| Crystal | Space group | System | Theory | Remark | Result | experiment |
|---|---|---|---|---|---|---|
| Rb2NaRhI6 | P-3m1 | - | optB88-vdW | - | hole eff. mass (directional harmonic avg.) 0.997 m0 | - |
| trigonal Se4Sn3Te2 | P-3m1, no. 164 | - | HSE06 | - | density of electronic states g(E) within roughly 0.2 eV on either side of the Fermi level 0.091 states/eV per atom | - |
| 3R-tantalum diselenide | - | - | rVV10 | - | density of electronic states g(E) within roughly 0.4 eV on either side of the Fermi level 0.679 states/eV per atom | - |
| trigonal CGe5Si2 | P3m1, no. 156 | - | GFN1-xTB (tight binding) | - | V/N 20.9 Å3/atom | - |
| tetragonal intermetallic HfPd2Ni | I4/mmm, no. 139 | - | PBEsol | doubtful: differences from other cells or methods may come from unequal k-meshes, smearings or other settings | Hill shear modulus 78.97 GPa; VRH-averaged elastic modulus E 209.1 GPa; elastic stiffness constant C11 255.8 GPa; elastic stiffness constant C12 171.7 GPa; elastic stiffness constant C13 159.8 GPa; elastic stiffness constant C33 286.6 GPa | - |
| CoPt2Ni | P4/mmm | - | r²SCAN | - | density 15.84 g/cc; mean nearest-neighbor separation 2.638 Å; a-axis lattice constant 3.830 Å; lattice parameter c 3.630 Å; ⟨dNN⟩ (Co site, 12-fold coordination) 2.662 Å | - |
| Ga5P4As | R3m | - | LDA | - | formation energy -0.40 eV/atom | - |
| orthorhombic CdMgS2 (cadmium magnesium sulfide) | Pmn2_1, no. 31 | -1.2% uniaxial strain along [001] | r²SCAN | - | computed band-gap energy 2.52 eV | - |
| tetragonal As2Ga3P | I-4m2, no. 119 | +2.4% biaxial strain in the (001) plane | GFN1-xTB (tight binding) | - | V/N 24.0 Å3/atom | - |
| orthorhombic NaBiHf2O6 (sodium bismuth hafnium oxide) | Imm2, no. 44 | - | HISS+SOC | - | compression modulus 136 GPa | - |
| monoclinic Ca2Cd3Se4Te | Cm, no. 8 | - | GW (G0W0@r2SCAN) | - | computed band-gap energy 1.45 eV | - |
| half-Heusler CuMgSb | - | - | HSE06 | - | V/N 19.9 Å3/atom | volume = 19.55 Å³/atom (diffraction) |